Calculated properties

| crystal | symmetry | functional | bandgap calculated with the PBE0 hybrid functional [eV] | expt. |
|---|---|---|---|---|
| orthorhombic Ti2O3F2 | Cmmm, No. 65 | PBE0 | 5.02 | - |
| monoclinic K2VAsO5 | Pm, No. 6 | PBE0 | 3.42 | - |
| K2CoO3 | Cmcm | PBE0 | 3.18 | - |
| monoclinic CaB2O4 | C2/c, No. 15 | PBE0 | 7.93 | - |
| monoclinic Rb3AcF6 | P21/c, No. 14 | PBE0 | 8.41 | - |
| orthorhombic KLuHgTe3 | Cmcm, No. 63 | PBE0 | 2.23 | - |
| chalcopyrite CuBS2 | - | PBE0 | 3.47 | optical gap 3.61 eV (at an unstated temperature, by diffuse reflectance, on a powder) |
| trigonal EuB2O3F2 | P31m, No. 157 | PBE0 | 5.66 | - |
| orthorhombic CaH(BH4) | Pmn21, No. 31 | PBE0 | 5.02 | - |
| witherite (BaCO3) | Pnma, No. 62 | PBE0 | 7.05 | - |
| triclinic ordered Rb0.4Na0.6N3 | P-1, No. 2 | PBE0 | 5.89 | - |